Experiment gives CuBS2 (I-42d) an optical gap of 3.61 eV (at an unstated temperature, by diffuse reflectance, on a powder). HSE06 predicts that CuBS2 (I-42d) has a calculated VBM–CBM gap of 2.8 eV.